When a nanosheet of ordered ZrSTe0.25Se0.75 is calculated with revPBE, the VBM depth below vacuum is 5.37 eV.
When the (010) facet of TaWGeSi3 [Amm2, no. 38] (9.2 Å thick film) is calculated with PBEsol, the specific surface energy is 2.36 J/m^2.
We ran PBEsol on ordered Si0.5Sn0.5 [Pm, no. 6] and found that its density of states within about 0.4 eV of the Fermi energy is 0.137 states/eV per atom.
When ordered LiZnAs0.5P0.5 [P-4m2, no. 115] is calculated with PBE, the mean atomic volume is 16.8 A^3/atom.
We ran HSE06@PBE on the (110) facet of zinc-blende GaN [F-43m, no. 216] (11.1 Å thick film) and found that its VBM depth below vacuum is 6.63 eV. In the lab, GaN (P63mc) shows an ionisation energy of 7.5 eV (p-type; sum of electron affinity and band gap).
When substitutional Cd on the Ti site (site 2 of 2) in Ti4C3 [R-3m, no. 166] (1-in-16 replacement) is calculated with optB88-vdW, the density of states within about 0.4 eV of the Fermi energy is 0.576 states/eV per atom.
We ran LDA on the (10-10) facet of AlN (8.1 Å thick film) and found that its CBM depth below vacuum is 3.36 eV. Measurements on AlN (P63mc) find an electron affinity of 1.9 eV.
When ordered Ge0.7Sn0.1Si0.2 [Imm2, no. 44] is calculated with r2SCAN+rVV10 (remark: doubtful: it includes the strain energy of another functional's geometry), the mixing enthalpy with respect to Cm Ge7Si3 and Cm Ge7Sn3 is 21.23 meV/atom.
When Ga2Al6SiN7 [Fmm2, no. 42] (dopants close together) is calculated with PBE+D3(BJ) (remark: doubtful: it includes the strain energy of another functional's geometry), the pair interaction energy E_int (negative values indicate attraction) is -4.118 eV.
When substitutional Zr on the Hf site in ordered HfSnS3.5Te0.5 [Cm, no. 8] (1-in-4 replacement) is calculated with PBE0, the computed maximum gap around the Fermi energy is 1.270 eV and the computed electronic gap between occupied and empty levels is 1.270 eV.
We ran r2SCAN on the (110) surface of Au [Im-3m] (11.5 Å film) and found that its work function Φ is 5.08 eV. Experiment gives Au (fcc, (110) 1x2 reconstructed, Fm-3m) a work function of 5.28 eV ((110) face, UPS secondary electron cut-off).
We ran r2SCAN+D3(BJ)-ATM+SOC on a neutral Si-on-C antisite in Si2CGe [P-4m2, no. 115] (cell size N_atoms = 32) and found that its density of states within about 0.4 eV of the Fermi energy is 0.134 states/eV per atom.
When TiGe2O6 [C2, no. 5] is calculated with LDA, the computed energy gap is 4.06 eV.
When substitutional As on the S site in 2H-MoS2 (1-in-16 replacement) is calculated with LDA, the computed maximum gap around the Fermi energy is 0.445 eV and the computed electronic gap between occupied and empty levels is 0.000 eV.
We ran PBE+D3(BJ) on a nanosheet of ordered BiSbSe1.5Te1.5 [Cm, no. 8] (2-layer) and found that its cleavage energy E_cl is 0.44 J/m^2.
We ran PBEsol on the (11-20) facet of Co3Ge2 [P-6m2, no. 187] (3.9 Å thick film) and found that its magnetic moment is 0.62 μB per atom.
We ran r2SCAN on a neutral missing Sc atom in AuCu3-type ScIn3 (cell size N_atoms = 32) and found that its density of states within about 0.4 eV of the Fermi energy is 0.419 states/eV per atom.
We ran PBE0@PBE on the (001) surface of diamond-cubic Ge [Fd-3m] (7.1 Å film, hydrogen-capped) and found that its computed lowest direct band-gap energy E_dir is 3.059 eV.
We ran PBEsol on the (001) surface of NiH [Fm-3m] (11.2 Å film) and found that its specific surface energy is 1.54 J/m^2.
When the (010) facet of Li2Au3Sn [C2/m, no. 12] (6.3 Å thick film) is calculated with SevenNet-0 (machine-learned potential), the specific surface energy is 0.54 J/m^2.
When the (100) surface of C54 TiGe2 [Fddd] (8.7 Å film) is calculated with r2SCAN, the density of states within about 0.2 eV of the Fermi energy is 0.543 states/eV per atom.
When ordered Mg0.5Cd0.5Se [P3m1, no. 156] is calculated with PBE, the computed maximum gap around the Fermi energy is 1.301 eV and the computed electronic gap between occupied and empty levels is 1.301 eV.
When ordered In0.4Al0.6Sb [P1, no. 1] is calculated with HSEsol, the computed maximum gap around the Fermi energy is 0.970 eV and the computed electronic gap between occupied and empty levels is 0.970 eV.
When L12 CuNi3 is calculated with PBEsol, the unit-cell parameter a is 3.485 Å, the calculated density is 9.401 g cm⁻³, the ⟨d_NN⟩ is 2.464 Å and the shortest interatomic distance d_min is 2.464 Å.
When the (010) facet of TlBS3 [P2_1/c, no. 14] (11.8 Å thick film) is calculated with PBEsol, the computed energy gap is 1.81 eV.
When substitutional O on the N site in WC-type TaN (1-in-18 replacement) is calculated with PBE, the density of states within about 0.4 eV of the Fermi energy is 0.076 states/eV per atom.
When substitutional Nb on the W site (next to 2 Mo and 6 W) in ordered W0.6Mo0.4 [Fmmm, no. 69] (Nb doping level: 16.7%) is calculated with r2SCAN+SOC, the density of states within about 0.4 eV of the Fermi energy is 0.470 states/eV per atom.
When substitutional Hg on the Cu site (4-fold site) in Cu4SnAs10 [R3m, no. 160] (1-in-8 replacement) is calculated with WC (remark: doubtful: it includes the strain energy of another functional's geometry), the substitution energy E_sub is 0.99 eV.
When the (11-20) facet of layered α-LiAlO2 (5.7 Å thick film) is calculated with PBE, the specific surface energy is 1.90 J/m^2.
We ran PBEsol on the (001) facet of wolframite-type ScNbO4 (10.1 Å thick film) and found that its specific surface energy is 1.31 J/m^2.
We ran PET-OMat-S (machine-learned potential) on Sn3PtSe8 [R-3m, no. 166] and found that its mean atomic volume is 27.2 A^3/atom.
When Sc2Ge2S5 [P-3m1, no. 164] is calculated with r2SCAN+rVV10, the unit-cell parameter a is 3.760 Å, the unit cell dimension c is 15.15 Å, the calculated density is 3.541 g cm⁻³, the ⟨d_NN⟩ is 2.589 Å and the mean interlayer distance is 15.15 Å.